Compound & Space group & System & Theory & Result & experiment \\
\hline
Ca2ZrTiO6 & P4/mmm & - & MACE-MPA-0 (machine-learned potential) & volume 13.2 Å³ per atom & - \\
As4BaCo6 & P-6m2, #187 & - & GGA-PBE & calculated gap between filled and empty bands at the mesh's k-points, which can be wider than the band gap (0 if under 0.1 eV) 0.00 eV & - \\
CdZn2Se3 & P3m1 & +1% uniaxial strain along [11-20] & PBE0@PBE & calculated smallest direct gap 2.388 eV & - \\
EuIn2Ir4Ge4 & I-42m & - & PBE+U & largest spin moment on one atom 6.720 μB & - \\
B2 CoTi & - & - & GGA-PBE & density 6.696 g/cm³; mean distance to the nearest neighbour 2.582 Å; lattice constant a 2.981 Å; mean distance from the Ti site to its 8 nearest neighbours 2.582 Å & a = 2.994 Å (cubic) \\
awaruite (FeNi3) & - & - & PW91 & density of states within about 0.2 eV of the Fermi level 0.731 states/eV per atom; spin polarisation near the Fermi level -58.38 %; largest spin moment on one atom 2.818 μB & ordered moment = 2.97 μB (for Fe, neutron diffraction) \\
Al2BaO6Zr & R32, #155 & at 6 gigapascals & GGA-PBEsol & volume 10.4 Å³ per atom & - \\
GeO8Si2Zr & Cmm2, #35 & - & MACE-MPA-0 (machine-learned potential) & bulk modulus 224 GPa & - \\
LaOs3Sn2 & P6/mmm, #191 & - & PET-OMat-S (machine-learned potential) & volume 20.4 Å³ per atom & - \\
normal spinel Mg2O4Sn & Fd-3m, #227 & - & MACE-MPA-0 (machine-learned potential) & bulk modulus 148 GPa & - \\
NTe2TiZr & - & freestanding sheet & r²SCAN & density of states within about 0.2 eV of the Fermi level 0.360 states/eV per atom & - \\
GePb3SSe7 & - & freestanding sheet, in the Sn3GeSSe7 lattice & GGA-PBEsol & density of states within about 0.2 eV of the Fermi level 0.351 states/eV per atom & - \\